First-principles data

N12 predicts that an ultrathin sheet of monoclinic NiPdTaTe3 (space group P21/m) (1 ML) has a vacuum work function of 4.26 eV. LDA gives monoclinic N6TiY5(010) surface (space group C2/m) (film 10.1 angstroms in thickness) (remark: doubtful: it includes the strain energy of another functional's geometry) a surface energy σ of 2.13 J/m^2. r2SCAN+D3(BJ)-ATM gives Si substituting for Zn (SiZn) in hexagonal NTi2Zn (space group P63/mmc) (substituted fraction x = 1/8) a density of electronic states g(E) within roughly 0.4 eV on either side of the Fermi level of 0.449 states/eV per atom. r2SCAN predicts that monoclinic AuPd8Zn2(001) surface (space group C2/m) (film 11.8 angstroms in thickness) has a vacuum work function of 4.67 eV. HSE06 gives a neutral B-on-Pt antisite (BPt) (12-fold site) in monoclinic BLaPt3 (space group Pm) (relative to the pure elements, supercell of 30 atoms) (remark: doubtful: it includes the strain energy of another functional's geometry) a defect formation enthalpy ΔH_f of 3.66 eV. rev-vdW-DF2 gives rhombohedral In2ScSe4 (space group R-3m) a calculated band-gap energy of 0.00 eV. HSEsol+SOC gives tetragonal As2In4PSb (space group I-4) a calculated largest spacing between adjacent energy levels near the Fermi level of 0.387 eV and a calculated energy of the lowest unoccupied state relative to the highest occupied state of 0.387 eV. HSE06 gives monoclinic BaBi4S12Sr (space group C2/m) a volume of 29.0 A^3/atom. HSE06+D3(BJ) predicts that monoclinic Mo2NbS10W2 (space group Cm) (remark: doubtful: it includes the strain energy of another functional's geometry) has a formation energy of -1.07 eV/atom. LAK predicts that a neutral Sn interstitial (Sn_i) in monoclinic CdPb6S8Sn (space group P2/m) (relative to the pure elements, supercell of 32 atoms) (remark: doubtful: it includes the strain energy of another functional's geometry) has a defect formation enthalpy ΔH_f of 4.17 eV. r2SCAN predicts that RuSn2 (space group I4/mcm) has a lattice constant a of 6.385 Å and a c lattice constant of 5.780 Å. In experiments on it, a = 6.389, c = 5.693 Å (diffraction). PET-MAD-S 1.6 (machine-learned potential) gives Ti3Ga (space group Pm-3m) a formation energy of -0.37 eV/atom. PBEsol gives hexagonal Ga3RuZr2(10-10) surface (space group P63/mmc) (film 9.0 angstroms in thickness) a vacuum work function of 3.72 eV. PBEsol gives P substituting for O (PO) (site 1 of 3) in monoclinic Al2O3 (space group P21/c) (4.17% P doping) (remark: doubtful: the moment doesn't fit the electron count, so bands are partly filled on this k-mesh) a total spin moment per cell of 0.625 Bohr magnetons and a maximum spin magnetic moment on a single atom of 0.238 Bohr magnetons. LDA predicts that an ultrathin sheet of NbPtSSeTe2 (remark: doubtful) has a vacuum work function of 4.70 eV. v2-sregTM gives a sheet of VSb3Se8 (space group R-3m) (2 layers) a maximum spin magnetic moment on a single atom of 1.565 Bohr magnetons.